Computed values

HfSnS4 (P-3m1, #164), under an applied pressure of 0.5 GPa | PBE+D3(BJ) | volume per atom: 21.7 Å³ per atom
TiCoNiAl (P4mm, #99) | PBEsol | volume per atom: 12.3 Å³ per atom
Pt2NCl (P-4m2, #115), -1.6% (001) biaxial strain | PBEsol | volume per atom: 14.8 Å³ per atom
TiZrGe (Cmcm, #63), +1.2% (001) biaxial strain | RPBE | volume per atom: 19.2 Å³ per atom
ZnSe (R3m, #160) | PBEsol | volume per atom: 22.4 Å³ per atom; vs measured: ZnSe (F-43m): volume 22.55 Å³/atom (diffraction)
CuInGeSe4 (I-4, #82) | r²SCAN | volume per atom: 25.7 Å³ per atom
AgInSn (I4mm) | PBE+D3(BJ) | volume per atom: 22.6 Å³ per atom
WMoO6 (P4/mmm, #123) | PET-OMAD-S (machine-learned potential) | volume per atom: 13.7 Å³ per atom
MgCuPCl (P4/mmm) | PET-OMat-S (machine-learned potential) | volume per atom: 17.7 Å³ per atom
GaSb, +2% (001) biaxial strain | SevenNet-l3i5 (machine-learned potential) | volume per atom: 30.1 Å³ per atom
Pb4S3Te (Cm, #8) | PBE | volume per atom: 36.2 Å³ per atom
CoFe (Pm-3m, #221) | r²SCAN | volume per atom: 11.5 Å³ per atom; vs measured: volume 11.66 Å³/atom (diffraction)
GeSiO4 (P2_1/c, #14), -1.2% (010) biaxial strain | PBE | volume per atom: 8.8 Å³ per atom
In6As5Sb (P3m1, #156) | PET-OMat-S (machine-learned potential) | volume per atom: 30.8 Å³ per atom
Ga2PSb (R3m, #160), -1% (0001) biaxial strain | LDA | volume per atom: 23.3 Å³ per atom
BAs (P6_3/mmc, #194) | PET-MAD-S 1.6 (machine-learned potential) | volume per atom: 12.1 Å³ per atom; vs measured: BAs (F-43m): volume 13.63 Å³/atom (diffraction)
Mo | r²SCAN | volume per atom: 15.7 Å³ per atom; vs measured: volume 15.59 Å³/atom (diffraction)
TaRuIrCo (Pmmm, #47) | r²SCAN | volume per atom: 13.8 Å³ per atom
MgPb (P4/mmm), +3.6% biaxial strain in the (001) plane | PBE | volume per atom: 26.8 Å³ per atom
Sn2Ge5Si (C2, #5) | LDA | volume per atom: 24.7 Å³ per atom
wurtzite GaN (P63mc), -0.75% biaxial strain in the (0001) plane | PET-OMat-S (machine-learned potential) | volume per atom: 11.6 Å³ per atom; vs measured: unstrained GaN (P63mc): volume 11.52 Å³/atom (diffraction)
α-quartz SiO2 (P3221), +1% biaxial strain in the (0001) plane | Vashishta (force field) | volume per atom: 12.8 Å³ per atom; vs measured: unstrained SiO2 (P3221): volume 12.54 Å³/atom (diffraction)
LuMn4P12 (Im-3) | PBE | volume per atom: 14.5 Å³ per atom
CoRh (P-6m2, #187) | MACE-MPA-0 (machine-learned potential) | volume per atom: 12.9 Å³ per atom